Computed values

Compound  Symmetry  Method  Volume [Å³ per atom]  expt.
Cs1 Fe12 O48 Si16  No. 5  r2SCAN+U+rVV10  13  -
MgV2S3  P63/mmc  r2SCAN  16  -
Si2 Y5  No. 62  r2SCAN  27  -
V2O5  C2  r2SCAN+rVV10  11  V2O5 (Pmmn): volume 12.65 Å³/atom (diffraction)
Al1 Fe1 Ga1  No. 107  r2SCAN  13  -
NbMn2GaC2  P63/mmc  r2SCAN  11  -
Bi1 Nb1 Sb1 Se6  No. 156  r2SCAN+rVV10  26  -
hafnium oxynitrate (HfO(NO3)2)  No. 2  r2SCAN+rVV10  13  -
Cl6 Cs2 Cu1 In1  No. 225  HSEsol  26  -
Ni3 O5 Si1  No. 62  r2SCAN+U  10  -
Ba1 Cu1 Sc1 Te3  No. 63  r2SCAN+rVV10  29  -
Al1 Ir1 Li2 Pt1 Sn1 Zr2  No. 160  HSEsol  16  -
spinel CuNi2S4  -  r2SCAN  16  -
Mo3 W1  No. 225  r2SCAN  16  -
Fe2P-type dimanganese phosphide  No. 189  r2SCAN  12  volume 12.26 Å³/atom (diffraction)
Cu1 Ga3 O6  No. 53  r2SCAN  11  -
Be5SiB2C  I-4m2  r2SCAN  8  -
Ir1 Mn2 Pd1  No. 139  r2SCAN  14  -
B1 Ir2 Sc2  No. 74  r2SCAN  15  -
Al1 B4 Fe3 Mn1  No. 105  r2SCAN  9  -
Li2 Se8 Ti5  No. 12  r2SCAN  19  -
Ga1 Mn2 N6 Y1 Zr2  No. 8  r2SCAN  13  -
C3 Cr2 Y2  No. 12  r2SCAN  14  -
Ag3 B3 Hf2  No. 164  r2SCAN  14  -
As1 F1 Te1  No. 3  r2SCAN+rVV10  23  -
zinc silicate phase II  -  HSE06  11  Zn2SiO4 (R-3): volume 12.42 Å³/atom (diffraction)
Cd1 Fe3 Rh4  No. 229  r2SCAN  14  -
Ca1 Na1 Sb1  No. 129  r2SCAN  29  -
C1 Fe2 Ga1  No. 194  r2SCAN  11  -
Be3 N6 P2 Zn1  No. 1  r2SCAN  8  -
C1 Sn4  No. 88  r2SCAN  26  -
Co1 Te5 Zn3  No. 51  r2SCAN+rVV10  26  -